compound  space group  system  measured  theory  remark  result
Zr2SSe3  Cm  atomically thin sheet, 2 layers  -  r²SCAN+D3(BJ)  doubtful  electron affinity 5.20 eV
Si3C  Imm2  (110) face, 16.1 Å film  -  LDA  -  density of states within about 0.2 eV of the Fermi level 0.163 states/eV per atom
anatase-type ZrO2  -  (001) face, 13.3 Å film  ZrO2 (monoclinic, P21/c): mean surface energy 3.4 J/m² (surface enthalpy, anhydrous surface, averaged over facets, calorimetry on nanoparticles)  SCAN  doubtful: it includes the strain energy of another functional's geometry  surface energy 1.30 J/m²
Hg2AsI  R3m  Se_As defect, 25% Se  -  PBEsol+D3  -  density of states within about 0.4 eV of the Fermi level 0.200 states/eV per atom
CdTeMoO6  P-421m  -  band gap 3.59 eV (tetragonal)  LDA  -  calculated smallest direct gap 2.983 eV
hafnium titanium oxide (HfTiO4)  P-421m  -  HfTiO4 (orthorhombic, Pbcn): optical gap 3.42 eV (film, annealed, indirect allowed transition, XPS Hf:Ti 0.38:0.62, optical absorption)  HSE06  -  calculated band gap 3.84 eV
Ag-Cu-Sn compound Ag2CuSn  Pmn21  (100) face, 4.6 Å film  -  PBE  -  work function 4.32 eV
copper tin oxide (CuSn3O4)  Pmm2  atomically thin sheet, 1 layer  -  PBE+D3(BJ)  -  cleavage energy 0.42 J/m²
Pb2HfTiO6  P4/mmm  -  -  PBE  -  volume 13.4 Å³ per atom
post-perovskite CaIrO3  -  V_O⁰ defect (5-fold site), 30-atom cell, from the pure elements  -  r2SCAN  doubtful: it includes the strain energy of another functional's geometry  formation energy 3.53 eV
ruthenium palladium silicide (RuPdSi2)  P21  (001) face, 4.7 Å film  -  PBEsol  doubtful: the gap is so narrow that the bands may be crossed or inverted  calculated smallest direct gap 0.387 eV
cadmium mercury telluride (CdHgTe2)  P3m1  -  -  PBEsol+D3  -  calculated gap between filled and empty levels 0.000 eV
BN  P-6m2  atomically thin sheet, 2 layers  BN (P-6m2): optical gap 5.83 eV (film, 1 layer, UV-vis absorption)  HSE03  -  calculated band gap 5.54 eV
TiBr3  R-3  sheet, 2 layers  -  LDA  -  density of states within about 0.2 eV of the Fermi level 0.747 states/eV per atom; spin polarisation near the Fermi level 97.63 %; largest spin moment on one atom 0.852 μB
Ga2TeSe  P-6m2  Sb substituting for Te, 1 in 8  -  PBE+D3(BJ)  -  lattice constant a 3.941 Å; lattice constant c 16.05 Å; mean distance from the doped site to its 3 nearest neighbours 2.618 Å; change in volume per atom -0.893 %
Ti-W compound TiW7  P2/m  Ti_W⁰ defect (site 2 of 4), 32-atom cell, Ti-rich  -  r2SCAN  doubtful: it includes the strain energy of another functional's geometry  formation energy 0.01 eV
β-GaS  -  atomically thin sheet, 3 layers  -  PBE  -  electron affinity 3.95 eV
NiN2O6  Pa-3  -  -  r2SCAN  -  largest spin moment on one atom 1.687 μB
Ga8Te4Se3S  P3m1  -  -  PBEsol+D3(BJ)  doubtful: it includes the strain energy of another functional's geometry  formation energy -0.37 eV per atom
Ru  -  (111) surface slab, about 11 Å thick, with Au for the outermost Ru  -  r2SCAN  -  work function 5.16 eV
magnesium zinc nickel oxide (MgZnNi4O8)  I-4  -  -  PBEsol  -  density of states within about 0.4 eV of the Fermi level 0.451 states/eV per atom; spin polarisation near the Fermi level 78.95 %; largest spin moment on one atom 0.732 μB
Li2MgC2O6  P-1  -  -  PBE  doubtful  hole mass (harmonic mean over directions) 3.917 m_e
Ag-Cu compound AgCu  P4/nmm  (001) face, 21.5 Å film  -  r2SCAN  -  surface energy 1.03 J/m²
Ge5Si3C2  Cm  -  -  PBE  -  density of states within about 0.4 eV of the Fermi level 0.086 states/eV per atom; shear modulus (Hill average) 66.25 GPa; Young's modulus (Hill average) 158.7 GPa; Poisson's ratio (Hill average) 0.198